* Zn$_3$Cd$_2$In$_2$S$_8$ in F222: hybrid DFT (HSE06) theoretical minimum direct band gap 2.333 eV
* BaSiTeO$_6$ in P$\bar{6}$c2: evGW0@r²SCAN theoretical minimum direct band gap 6.857 eV
* InPO4 in I41/amd: DFT (r2SCAN) theoretical minimum direct band gap 3.967 eV
* La$_6$MoO$_{12}$ in R$\bar{3}$: vdW-DF-cx theoretical minimum direct band gap 2.506 eV
* calcium trisulfide in Aea2: DFT (PBEsol) theoretical minimum direct band gap 0.681 eV
* K$_2$RhO$_2$F in P$\bar{3}$m1: LDA+SOC theoretical minimum direct band gap 1.647 eV
* RbAu$_3$S$_2$ in P$\bar{3}$m1: hybrid DFT (HSE06) theoretical minimum direct band gap 3.240 eV
* Ca$_{2}$CdO$_{6}$W in R3: r²SCAN+D3(BJ)-ATM theoretical minimum direct band gap 3.741 eV
* Cd$_4$SSe$_2$Te in R3m, -2% (10$\bar{1}$0) biaxial strain: hybrid DFT (HSE06) theoretical minimum direct band gap 0.794 eV, energy difference ΔE with respect to the unstrained lattice 5.442 meV per atom, mean in-plane normal stress in the tension-positive convention -1.476 GPa
* ZnF2 in R-3m: HSE06+D3(BJ) theoretical minimum direct band gap 6.455 eV [experiment: ZnF2 (P42/mnm): band gap 7.0 eV]
* Li$_2$GeSe$_3$ in Cc: HISS theoretical minimum direct band gap 3.165 eV, hole effective mass (harmonic mean over directions) 0.590 mₑ
* half-Heusler TiPtGe in F-43m, +2% uniaxial strain along [001]: DSH theoretical minimum direct band gap 2.387 eV
* In$_2$GaN$_3$ in P$\bar{3}$m1, +2% (0001) biaxial strain: HSE06@PBE theoretical minimum direct band gap 1.354 eV
* CdZn$_2$S$_2$Se in I$\bar{4}$m2: hybrid DFT (HSE06) theoretical minimum direct band gap 2.425 eV
* KLaSn2O6 in C2/m: DFT (r2SCAN) theoretical minimum direct band gap 3.242 eV
* MgZnO$_2$ in R3m, -2% (0001) biaxial strain: WC theoretical minimum direct band gap 1.646 eV [experiment: MgZnO2 (alloy, P63mc): band gap 4.5 eV (film)]
* V$_2$MoO$_8$ in Cmm2, uniaxially strained by -0.75% along [010]: GW (G0W0 from HSE06) theoretical minimum direct band gap 3.101 eV
* SrTaNO$_2$ in P4mm: hybrid DFT (HSE06) theoretical minimum direct band gap 2.719 eV [experiment: SrTaNO2 (tetragonal perovskite, I4/mcm): band gap 2.1 eV (powder, diffuse reflectance)]
* In$_4$BiSb$_3$ in P$\bar{4}$3m, uniaxially strained by +0.8% along [001]: CAM-B3LYP theoretical minimum direct band gap 1.651 eV, energy difference ΔE with respect to the unstrained lattice 0.448 meV per atom, σ$_{uniaxial}$ (tensile > 0) 0.446 GPa
* CsSrAs in P4/nmm: DFT (PBEsol) theoretical minimum direct band gap 1.131 eV
* YNaOS in R$\bar{3}$m: DFT (PBEsol) theoretical minimum direct band gap 2.849 eV
* Ag$_3$SF in R3: PBEsol+D3 theoretical minimum direct band gap 0.844 eV
* SnHfSi$_2$O$_8$ in Cmm2: RS-DDH theoretical minimum direct band gap 5.399 eV
* tetragonal barium dioxide, uniaxially strained by +0.75% along [110]: PBEsol+D3(BJ) theoretical minimum direct band gap 2.067 eV